Simulation summary

Sn₅Ge₂Si₃ [R3m] by HSE06 hybrid DFT -> volume 27.9 Å³/atom
InGa₃As₄ [P4̄m2] by r2SCAN meta-GGA -> volume 24.1 Å³/atom
CdI2-type germanium diiodide, +1.5% (0001) biaxial strain by r2SCAN+rVV10 -> volume 36.2 Å³/atom; vs observed: unstrained GeI2 (P-6m2): volume = 32.94 Å³/atom (diffraction)
zinc telluride by GGA-PBEsol -> volume 27.9 Å³/atom; vs observed: volume = 28.08 Å³/atom (diffraction)